DFT results

Crystal; Symmetry; Case; observed; Method; Remark; Result
CsAuSe2; P4/mbm, tetragonal; at 1.5 GPa; -; GW (G₀W₀@r2SCAN); -; calculated smallest direct gap 2.537 eV
ScAsSb; P4/nmm, tetragonal; -; -; DFT (PBEsol); -; lowest optical phonon at the zone centre (negative if imaginary) -29.02 cm⁻¹
scheelite zirconium germanate; -; -; volume 10.41 Å³/atom (diffraction); DFT (PBEsol); -; volume 10.4 Å³/atom
Hf2FeIr3; Cmmm, orthorhombic; -0.75% uniaxial strain along [001]; -; DFT-LDA; -; "density of states within about 0.2 eV of the Fermi level 0.834 states/eV per atom; spin polarisation near the Fermi level -39.75 %; largest spin moment on one atom 1.823 μB"
C2H6Cl5SeTa; Cmc21, orthorhombic; +1.12% shear strain between [001] and [100]; -; DFT-LDA; doubtful: the cell may not be fully relaxed; electron effective mass 4.52 m_e
BaNa2GeSSe3; Cm, monoclinic; -; -; r2SCAN meta-GGA; -; calculated band gap 2.11 eV
cubic Mn3B7O13Br; -; spins up-up-down; -; r2SCAN meta-GGA; -; "largest spin moment on one atom 4.173 μB; energy relative to the parallel start 0.211 meV per Mn atom"
Rb2LiCrH6; P-3m1, trigonal; -; -; MACE-MPA-0 (machine-learned potential); without LO-TO splitting; highest zone-center phonon 1440 cm-1
Sc4SbTe4; C2/m; -1% uniaxial strain along [001]; -; PET-OMAD-S (machine-learned potential); -; "energy relative to the unstrained cell 0.481 meV/atom; uniaxial stress, positive in tension -0.562 GPa"
SbS2H; R3m; -; -; HSE06+D3(BJ); -; formation energy 0.41 eV/atom
Pb3Si2C3; Fmm2; -; -; DFT-LDA; -; density of states within about 0.2 eV of the Fermi level 0.536 states/eV per atom
Au4CuZnGa2; P4/mmm, tetragonal; on the lattice of Rh4CuZnGa2; -; DFT (PBEsol); -; density of states within about 0.2 eV of the Fermi level 0.217 states/eV per atom